DFT results

## TiMnPt2Ga2 in P-3m1
r2SCAN + SOC results
m_L(Pt) with spins along the a direction: 0.008 Bohr magnetons
m_L(Ga) with spins along the a direction: 0.000 Bohr magnetons

## rhombohedral Li₆Ir₂Ge in R3̄m, 193Ir Mössbauer resonance
r²SCAN results
QS(Ir): -2.84 mm/s
zz component of the Ir electric-field-gradient tensor in its principal axis system: -18.4 ×10²¹ V/m²
EFG asymmetry parameter η at the Ir site: 0.00

## trigonal InGeIrO₆ in P3̄1c
HSE06 results
largest sphere-integrated Ir moment magnitude: 0.88 Bohr magnetons
largest sphere-integrated O moment magnitude: 0.15 Bohr magnetons

## Y2Ir2Sn in Immm
r²SCAN results
zz component of the Ir electric-field-gradient tensor in its principal axis system: 23.2 ×10²¹ V/m²
EFG asymmetry parameter η at the Ir site: 0.83
magnitude of C_Q(Ir): 458 MHz
highest Ir NQR frequency: 254 MHz

## monoclinic Cu₃Ga₃Te₄Se₂ in C2, neutral Ga-site vacancy (VGa), Ga-rich chemical potential, lattice site 4c, frac. coords. [0.12, 1.0, 0.86]
r2SCAN+rVV10 results
remark: ends as Cu on Ga's site, 4.2 Å from a vacancy of Cu
net magnetic moment change Δμ: 1 Bohr magnetons

## triclinic Ag₂NbV₂S₆ in P1̄
r²SCAN results
asymptotic Curie temperature: -61 K

## hexagonal Ca₆GaN₅ in P6₃/mcm, N-on-Ga antisite defect (NGa), defect formation energy minimized over growth conditions
r2SCAN with HSE06 band edges results
remark: further charges may be stable
charge-state +2 formation energy (E_F at the VB maximum): 0.32 eV

## gurimite (barium orthovanadate), O-site N (N_O), 6c site at fractional coordinates (0, 0, 0.33), growth optimized for forming this defect
r2SCAN with HSE06 band edges results
charge-state +1 formation energy (E_F at the VB maximum): -0.05 eV

## hexagonal Mg₃IrPt₂In₃ in P6̄2m
r²SCAN results
zz component of the Ir electric-field-gradient tensor in its principal axis system: 20.2 ×10²¹ V/m²
EFG asymmetry parameter η at the Ir site: 0.00

## monoclinic Ba₂CaPuO₆ in C2/m
r2SCAN+U results
magnitude of m_s(Pu) with SOC: 0.03 Bohr magnetons

## tetragonal Al₂GeSe in I4̄2d, Ge-site vacancy (VGe)
r2SCAN with HSE06 band edges results
remark: further charges may be stable
unpaired electron number in the q = +2 state: 0.00
unpaired electron number in the q = 0 state: 0.00
unpaired electron number in the q = -1 state: 1
unpaired electron number in the q = -2 state: 0.00

## tetragonal BaFeP in P4/nmm
r2SCAN + SOC results
Fe orbital moment for magnetization along [1 1̄ 0]: 0.069 Bohr magnetons
orbital moment μ_L of Fe for spins parallel to the c axis: 0.055 Bohr magnetons

## orthorhombic La₂Rh₃Ir₂B₄ in Fmmm, 193Ir Mössbauer resonance
r²SCAN results
QS(Ir): 2.88 mm/s
zz component of the Ir electric-field-gradient tensor in its principal axis system: 18.5 ×10²¹ V/m²
EFG asymmetry parameter η at the Ir site: 0.23

## CeBr3 in Cmcm
HSE06 results
computed band gap: 3.7 eV
experimental value: CeBr3 (P63/m): optical gap = 3.6 eV (film, lowest absorption peak)

## La4FeSn in Immm
r²SCAN results
asymptotic Curie temperature: 514 K

## W(110)/K-ended cubic perovskite-type KMgF₃(001)
r2SCAN+rVV10 results
interface spacing: 3.36 angstrom

## orthorhombic Ba₈Pd₃Au₂ in Cmmm
r²SCAN results
zz component of the Au electric-field-gradient tensor in its principal axis system: 2.77 ×10²¹ V/m²
EFG asymmetry parameter η at the Au site: 0.10
magnitude of C_Q(Au): 36.6 MHz
highest Au NQR frequency: 18.3 MHz

## rhombohedral GdCuO₂ in R3̄m
r2SCAN + SOC results
magnetocrystalline anisotropy constant: 0.37 MJ/m³
magnetocrystalline anisotropy energy: 0.15 meV per magnetic atom

## tetragonal CaMgIrGe₂ in I4̄m2, 193Ir Mössbauer resonance
r²SCAN results
QS(Ir): -0.38 mm/s
zz component of the Ir electric-field-gradient tensor in its principal axis system: -2.47 ×10²¹ V/m²
EFG asymmetry parameter η at the Ir site: 0.00

## anhydrite (CaSO4) in Cmcm, Gd on Ca's site, in the growth that favours it most
r2SCAN with HSE06 band edges results
charge-state +1 formation energy (E_F at the VB maximum): -3.32 eV
charge-state -1 formation energy (E_F at the VB maximum): 7.25 eV
charge-state -3 formation energy (E_F at the VB maximum): 19.34 eV

## GdOs2Si2 in I4/mmm
r²SCAN results
zz component of the Os electric-field-gradient tensor in its principal axis system: 18.6 ×10²¹ V/m²
EFG asymmetry parameter η at the Os site: 0.00

## tetragonal NiIrPt in P4/nmm
r²SCAN results
zz component of the Ir electric-field-gradient tensor in its principal axis system: 2.87 ×10²¹ V/m²
EFG asymmetry parameter η at the Ir site: 0.00

## monoclinic Na₃DyBi₂S₆ in C2/m
HSE06 results
remark: 4f levels left out
computed band gap with SOC: 2.13 eV
computed spin-orbit-corrected direct band-gap energy: 2.32 eV

## cubic dipotassium hexabromoplatinate in Fm3̄m, hole transport
HSE06 + SOC results
max. power factor/τ (T = 300 K): 18 ×10¹⁰ W/(m K² s)
max. power factor/τ (T = 600 K): 32 ×10¹⁰ W/(m K² s)
max. power factor/τ (T = 900 K): 41 ×10¹⁰ W/(m K² s)

## monoclinic CuH₁₀C₁₀P₂O₂I in C2
r2SCAN+rVV10 and r2SCAN results
polaronic hole mass: 2.4 m_0

## hexagonal Y₃AlTiS₇ in P6₃
HSE06 results
computed minimum direct energy gap: 1.13 eV

## orthorhombic Si₂N₂O(100) on top of tetragonal ZnF₂(101)
r2SCAN+rVV10 results
work of separation (WoS): 2.26 J m⁻²
potential step due to the interface dipole: -0.83 eV

## rhombohedral SrAg₆F₈ in R3̄
r2SCAN + SOC results
remark: The undoped crystal's own electrons and holes change the coefficient by 10 μV/K or more up to 10¹⁸ per cm³ at 600 K and up to 10¹⁹ at 900 K, and the second set's often at heavier doping and lower temperature too. Those values, of which some even have their sign reversed, hang on the gap, and on giving electrons and holes the same relaxation time. r2SCAN usually makes a gap too narrow. HSE06 gives these bands a gap of 2.39 eV; The holes are so heavy that they may hop rather than move in bands, which the calculation assumes
Seebeck coefficient S of the undoped material at 600 K: -918 uV/K

## tetragonal Sc₅PtZn₄ in P4/mmm
r²SCAN results
zz component of the Pt electric-field-gradient tensor in its principal axis system: -9.55 ×10²¹ V/m²
EFG asymmetry parameter η at the Pt site: 0.00

## γ-lithium metaborate, B self-interstitial (Bᵢ)
HSE06 results
remark: further charges may be stable
transition level ε(3+/1+) measured from the VBM: 3.52 eV
transition level ε(3+/1+) measured down from the CBM: 5.69 eV
transition level ε(1+/1−) measured from the VBM: 5.64 eV
transition level ε(1+/1−) measured down from the CBM: 3.57 eV
transition level ε(1−/2−) measured from the VBM: 7.36 eV
transition level ε(1−/2−) measured down from the CBM: 1.86 eV

## LaIr2Sb2 in P4/nmm
r²SCAN results
elastic modulus c66: 27.9 GPa

## alpha-strontium carbodiimide, N-site Si (SiN), Wyckoff site 4c, atomic coordinates 0.42, 0.25, 0.32
r2SCAN with HSE06 band edges results
transition level ε(0/1−) measured from the VBM: 2.55 eV
transition level ε(0/1−) measured down from the CBM: 2.28 eV